Simulation summary

We ran DFT-HSE06 on BaMgO<sub>2</sub> in #152 and found that its calculated min. direct gap is 4.937 eV. When 3R-WS2 in R3m (+4.5% biaxial strain in the (0001) plane, other dimensions held) is calculated with LDA (VWN), the calculated min. direct gap is 1.323 eV. When unstrained WS2 (3R, R3m) is measured, the smallest direct gap is 2.06 eV (77 K, A exciton transition energy, exciton binding not added). We ran DD-RSH-CAM on NaAgTe in #67 and found that its calculated min. direct gap is 3.224 eV. We ran PBE0 on KNa2LaI6 in R3 (+1.5% biaxial strain in the (0001) plane) and found that its calculated min. direct gap is 5.298 eV. We ran GW (G₀W₀@HSE06) on TeICl in P1 and found that its calculated min. direct gap is 1.932 eV. When W<sub>4</sub>S<sub>3</sub>Se<sub>5</sub> in #156 is calculated with HSE06+D3(BJ), the calculated min. direct gap is 1.139 eV. When Hg<sub>2</sub>Cd<sub>4</sub>S<sub>3</sub>Se<sub>3</sub> in #156 (at the lattice parameters of Hg<sub>2</sub>Zn<sub>4</sub>S<sub>3</sub>Se<sub>3</sub>) is calculated with r2SCAN+D4, the calculated min. direct gap is 0.639 eV. When HgZn<sub>4</sub>SeTe<sub>4</sub> in #8 (under biaxial strain of -0.75% in the (001) plane) is calculated with DSH, the calculated min. direct gap is 1.620 eV. We ran RS-DDH on wurtzite cadmium sulphide (+2% [11-20] uniaxial strain, lateral dimensions fixed) and found that its calculated min. direct gap is 2.204 eV. Measurements on unstrained CdS (wurtzite, P63mc) find a band gap of 2.5 eV (bulk). We ran DD-RSH-CAM on CsTaO3 in R-3 and found that its calculated min. direct gap is 7.528 eV. When BaInBi in P3m1 is calculated with DFT-r2SCAN, the calculated min. direct gap is 0.636 eV. When CuAuCdGeTe<sub>4</sub> in #82 is calculated with revPBE0, the calculated min. direct gap is 0.965 eV. When SnPtS4 in P-3m1 (at 1 GPa) is calculated with optB88-vdW, the calculated min. direct gap is 1.389 eV. When HfSeH<sub>2</sub> in #160 (under biaxial strain of -0.75% in the (0001) plane) is calculated with QSGW, the calculated min. direct gap is 1.559 eV. We ran DFT-HSE06 on LiHf<sub>2</sub>N<sub>3</sub> in #164 and found that its calculated min. direct gap is 3.781 eV. We ran r2SCAN50 on Al6AsSb5 in Pmm2 and found that its calculated min. direct gap is 3.556 eV. When InGa<sub>3</sub>As<sub>4</sub> in #160 is calculated with CAM-B3LYP, the calculated min. direct gap is 2.985 eV. When In0.25Ga0.75As (alloy, F-43m) is measured, the band gap is 1.18 eV (film, strained on GaAs, optical measurement). When NaBrCl2 in R-3m is calculated with DFT (LDA), the calculated min. direct gap is 2.345 eV. We ran DD-r2SCANH on Sr2CdAsSb in Cmc21 (+1.5% biaxial strain in the (010) plane) and found that its calculated min. direct gap is 1.060 eV. We ran DD-RSH-CAM on lithium hydrogen difluoride in #166 and found that its calculated min. direct gap is 15.49 eV. We ran DFT-PBEsol on Pb<sub>2</sub>GeSeTe<sub>2</sub> in #44 and found that its calculated min. direct gap is 0.339 eV. We ran B3PW91 on In<sub>3</sub>AlSb<sub>3</sub>As in #8 and found that its calculated min. direct gap is 0.937 eV. When K<sub>2</sub>LiOCl in #123 is calculated with DFT-HSE06, the calculated min. direct gap is 3.982 eV. We ran evGW@r2SCAN on OsTeSe in #31 and found that its calculated min. direct gap is 1.043 eV. We ran B3PW91 on CdHgSe<sub>2</sub> in #8 (under biaxial strain of +0.75% in the (001) plane) and found that its calculated min. direct gap is 0.862 eV. When ZrTiPt<sub>2</sub>Si<sub>2</sub> in #115 (under biaxial strain of -0.8% in the (100) plane) is calculated with B1WC, the calculated min. direct gap is 2.009 eV. When NaSr<sub>2</sub>LaS<sub>4</sub> in #10 is calculated with DFT-HSE06, the calculated min. direct gap is 2.644 eV. When CdHfN<sub>2</sub> in #166 (+1.6% equibiaxial strain in (0001), other strain components zero) is calculated with DFT-PBEsol, the calculated min. direct gap is 2.027 eV. We ran evGW0@r2SCAN on wurtzite indium(III) arsenide in #186 (under uniaxial strain of -1.6% in the [0001] direction) and found that its calculated min. direct gap is 0.477 eV. In the lab, InAs (wurtzite, P63mc) shows a band gap of 0.48 eV (nanostructure, 10 K, polarized photocurrent spectroscopy). When Ag2HgSiSeTe3 in Cm is calculated with DFT-HSE06, the calculated min. direct gap is 0.863 eV. We ran CAM-B3LYP on Na<sub>3</sub>AlGa<sub>2</sub>O<sub>6</sub> in #12 and found that its calculated min. direct gap is 9.038 eV. We ran HSE03 on dicopper tin trisulfide in #44 (at a pressure of 12 GPa) and found that its calculated min. direct gap is 0.679 eV.